{"formula": "cubic Ba2ZnReO6", "sg": "Fm-3m", "expt.": "saturation moment per atom = 0.024 μB (powder, 2 K, SQUID magnetometry)", "xc": "DFT (PBEsol)", "net spin moment [μB/atom]": 0.10}
{"formula": "TaN", "sg": "P63mc", "xc": "rSCAN", "density of states within about 0.2 eV of the Fermi energy [states/eV per atom]": 0.194}
{"formula": "tetragonal InGa2Al2As5", "sg": "I-4m2", "case": "+3% biaxial strain parallel to (001)", "xc": "GFN1-xTB (tight binding)", "strain energy E_s [meV atom⁻¹]": 7.639, "average in-plane stress (tensile positive) [GPa]": 1.658}
{"formula": "trigonal InBNP", "sg": "P3m1", "xc": "rev-vdW-DF2", "V/N [Å³/atom]": 13.8}